DFT results

Formula; Symmetry; Theory; Average volume per atom [Å3/atom]; experimental value
rutile-type CaCl2; -; PET-MAD-S 1.6 (machine-learned potential); 28.6; CaCl2 (Pnnm): volume = 28.09 Å³/atom (diffraction)
lithium lutetium bismuth telluride (Li2LuBiTe4); P2/m; r2SCAN; 29.0; -
V2NiCu intermetallic; P4/mmm; LDA; 11.4; -
Hf2Co intermetallic; P-3m1; PBEsol; 17.3; -